Computed values

[HSE06@PBE] Ba6SiGeO10 (I-42m): calculated electronic band gap = 4.9 eV
[HSE06] frankdicksonite (barium fluoride), (111) face, 3.6 Å thick: calculated electronic band gap = 7.3 eV [lab value: bulk BaF2 (Fm-3m): band gap 10.59 eV]
[PBE] yttrium scandium nitride (YSc4N5) (C2/m, No. 12), (100) face, 4.7 Å thick: calculated electronic band gap = 0.0 eV
[LDA] NbTa2AsC2 (Pm, No. 6): calculated electronic band gap = 0.0 eV
[PBE] titanium chromium nitride (Ti2CrN3) (C2/m, No. 12): calculated electronic band gap = 0.0 eV
[HSE06+D3(BJ)] antifluorite Mg2Ge (Fm-3m), (111) surface, 11.0 Å film: calculated electronic band gap = 1.0 eV [lab value: bulk Mg2Ge (Fm-3m): band gap 0.55 eV (polycrystal, thermal gap, extrapolated to 0 K)]
[HSE06@PBE] LiNbO3-type lithium tantalate: calculated electronic band gap = 5.7 eV [lab value: band gap 4.6 eV]
[HSE06] InGaSe2 (R3m): calculated electronic band gap = 1.0 eV
[HSE06@PBE] Lu2SO2 (Ima2, No. 46): calculated electronic band gap = 3.3 eV [lab value: Lu2SO2 (P-3m1): band gap 4.48 eV (powder, diffuse reflectance)]
[LDA] Ga3PAsSb(11-20) slab (P3m1, No. 156), 4.1 Å thick: calculated electronic band gap = 1.5 eV
[optB88-vdW] hexagonal yttrium oxide(0001) slab (P-3m1, No. 164), 17.4 Å thick: calculated electronic band gap = 4.3 eV [lab value: bulk Y2O3 (Ia-3): band gap 5.6 eV (approximate value)]
[PBE] intermetallic Au2In3Sn(11-20) slab (R3m, No. 160), 4.6 Å thick: calculated electronic band gap = 0.0 eV
[HSE06@PBE] silicon disulfide (P2_1/c, No. 14), two-dimensional (2D) nanosheet, 1 monolayer: calculated electronic band gap = 4.4 eV
[RPBE] cobalt nickel silicide (CoNi2Si6) (Immm, No. 71): calculated electronic band gap = 0.0 eV
[r2SCAN+SOC] NbWCN (Cm), (010) surface, 8.7 Å film: calculated electronic band gap = 0.0 eV
[PBEsol] zirconium niobium carbide (ZrNbC2) (R-3m, No. 166), (11-20) face, 6.4 Å thick: calculated electronic band gap = 0.0 eV
[HSE06] rhombohedral germanium selenide (R3m, No. 160): calculated electronic band gap = 0.7 eV [lab value: GeSe (orthorhombic): band gap 1.2 eV (approximate value)]
[PBEsol] rock-salt tantalum carbide(110) slab (Fm-3m, No. 225), 15.7 Å thick: calculated electronic band gap = 0.0 eV
[PBEsol] corundum-type In2O3 (R-3c), (0001) surface, 12.1 Å film: calculated electronic band gap = 1.3 eV [lab value: bulk In2O3 (corundum (α), R-3c): optical gap 3.7 eV]
[PBEsol] hafnium silicate(010) slab (Cmmm, No. 65), 6.6 Å thick: calculated electronic band gap = 2.0 eV [lab value: bulk HfSiO4 (amorphous): band gap 6.0 eV]
[PBEsol] ordered NaCl0.6Br0.4(100) slab (C2/m, No. 12), 9.1 Å thick: calculated electronic band gap = 4.4 eV
[PBE] PtTaS3Te, two-dimensional (2D) nanosheet: calculated electronic band gap = 0.0 eV
[PBE+D3(BJ)] pyrite-type MgTe2 (Pa-3): calculated electronic band gap = 1.1 eV
[HSE06@PBE] bismuth indium selenide (BiInSe3) (C2/m, No. 12): calculated electronic band gap = 0.8 eV [lab value: BiInSe3 (alloy, R-3m): band gap 0.85 eV (film, optical)]